Q: What does r²SCAN give for Ba3SrTa2O9 (P-3m1) (+1% equibiaxial strain in (0001))?
A: The V/N is 15.7 Å³ per atom.
In the lab, unstrained Ba3SrTa2O9 (P63/mmc) shows a volume of 16.34 Å³/atom (diffraction).

Task: estimate the GGA-PBEsol result for Ruddlesden–Popper K2SrTa2O7.
Answer: ΔHf -2.81 eV per atom

Q: What does r2SCAN+SOC give for HfW2MoSi4 (Pm)?
A: The V/N is 14.7 Å³ per atom.

Task: estimate the GFN1-xTB (tight binding) result for Ga2Al3P5 (I-4m2) (under 3 GPa).
Answer: V/N 21.0 Å³ per atom

Q: What does r²SCAN give for PdNiAgIn2 (P3m1) (at 8 GPa)?
A: The DOS near EF (about ±0.2 eV) is 0.495 states/eV per atom, the direction-averaged ωp is 6.647 eV, the in-plane Drude plasma frequency is 6.939 eV, the ħω_p,c is 6.021 eV, the bulk resistivity × MFP, directional mean is 8.924 10⁻¹⁶ Ω m² and the ρλ figure of merit for basal-plane transport is 8.619 10⁻¹⁶ Ω m².

Q: What does r2SCAN+rVV10 give for A15 Mo3Al (Pm-3n)?
A: The DOS near EF (about ±0.2 eV) is 0.441 states/eV per atom.

Q: What does SevenNet-l3i5 (machine-learned potential) give for KZn2Cd2As3 (R-3m)?
A: The compression modulus is 34 GPa.

Q: What does GGA-PBEsol give for Zn2ScNO2 (Cmc21)?
A: The VRH shear modulus G is 36.06 GPa, the Hill Young's modulus EH is 98.82 GPa, the Poisson's ratio from the Hill-averaged bulk and shear moduli is 0.370, the aggregate compressional wave velocity VP is 5.922 km/s and the S-wave velocity of the polycrystalline material is 2.687 km/s.

Q: What does DFT-LDA give for double perovskite strontium aluminum tantalate (+2.4% [001] uniaxial strain, lateral dimensions fixed)?
A: The strain energy Es is 6.550 meV/atom and the stress along the uniaxial loading direction (positive for tension) is 7.331 GPa.

Q: What does PET-OMAD-S (machine-learned potential) give for NaIrSe2 (R-3m)?
A: The V/N is 20.1 Å³ per atom.

Q: What does GGA-PBEsol give for Nb4Au3 (P6/mmm)?
A: The softest optical mode frequency at q = 0 (negative if unstable) is 34.27 cm-1.

Task: estimate the PET-OMAD-S (machine-learned potential) result for Cs4ZnSb2 (R-3m).
Answer: ΔHf -0.45 eV per atom